With PBEsol, we obtain for hexagonal LaSH (space group P63/mmc) a bulk elastic modulus of 87 GPa.

With r2SCAN, we obtain for BeZnSeTe (space group Pmm2) (+0.5% uniaxial strain along [001]) a longest Zn bond length in the first coordination shell of 2.597 Å and an average Poisson strain of -0.162 %.

With r2SCAN+D3(BJ), we obtain for orthorhombic MgSiN2 (space group Pna21) (+2.4% uniaxial strain along [100], other dimensions held) a one-third of the trace of the high-frequency dielectric tensor of 4.101 and a directionally averaged long-wavelength refractive index of 2.025.

When unstrained BaTiO3 (trigonal, R3m) is measured, the static permittivity is 500 (173 to 203 K, approximate, below 1e8 Hz). Calculations on rhombohedral BaTiO3 (uniaxial strain ε = +2.25% along [11-20]) with PBEsol (remark: doubtful: two programs disagree under PBEsol) yield a static dielectric constant of 98.2.

With r2SCAN, we obtain for orthorhombic NaLi2Se2S7 (space group Imm2) a calculated band gap Eg of 0.00 eV.

Calculations on tetragonal ordered Sr1.5Ca0.5Zn (space group P4/mmm) with PBEsol yield an E_f of -0.10 eV atom⁻¹.

Calculations on tetragonal Cs3AuI2 (space group I4/mmm) (at the lattice parameters of Rb3AuI2) with r2SCAN yield a one-third of the trace of the high-frequency dielectric tensor of 3.207, a directionally averaged long-wavelength refractive index of 1.791 and a ne − no of -0.004.

Calculations on rhombohedral K2HfI6 (space group R-3) with r2SCAN yield a mh* (harmonic average over directions) of 0.601 m₀.

With BLYP, we obtain for trigonal ordered In0.5Al0.5Sb (space group P3m1) a volume per atom of 35.5 Å³/atom.

Calculations on TiWNbC3 (space group P3m1) with SevenNet-l3i5 (machine-learned potential) yield a volume per atom of 10.7 Å³/atom.

When unstrained SrMnGe (P4/nmm) is measured, the ordered moment is 3.29 μB (powder, for Mn, neutron diffraction). With WC, we obtain for tetragonal SrMnGe (space group P4/nmm) (uniaxial strain ε = +2% along [001]) a density of states N(E) averaged over approximately EF ± 0.2 eV of 0.672 states/eV per atom, a spin polarisation near the Fermi level of -28.56 % and a max. atomic spin moment ms of 2.219 Bohr magnetons.

Calculations on TiZr5N6 (space group P4/mmm) with PBEsol yield a density ρ of 7.111 g/cm^3, an average distance from each atom to its closest neighbor of 2.209 Å, a lattice parameter a of 3.187 Å, a unit-cell edge length c of 13.52 Å and an average distance from the Ti site to its 6 nearest neighbors of 2.224 Å.